compound	symmetry	case	experiment	functional	remark	calculated band gap [eV]
NbPb2ScO6	Pmm2	under biaxial strain of -3% in the (010) plane	unstrained NbPb2ScO6 (alloy, Pm-3m): band gap 3.2 eV (optical absorption edge)	B3LYP	-	3.87
PbAs2Ta2O9	I4/mmm	-	-	GGA-PBE	-	1.82
CdI2-type FeBr2	P-3m1	+2% uniaxial strain along [11-20]	-	rev-vdW-DF2	-	0.00
Al4PAs3	Pmm2	-	-	AM05	-	1.30
GeY2Sb2Te7	P3m1	under biaxial strain of -1.5% in the (0001) plane	-	DFT-LDA	-	0.56
ordered MoS0.5Se1.5	P3m1	-	-	GW (G₀W₀@PBE)	-	1.02
PbHfSrBaO6	Pmmm	using the BaSrHfTiO6 cell parameters	-	GGA-PBE	doubtful	2.53
AgLi6BiO6	R-3m	-	-	revPBE+D3(BJ)	-	0.68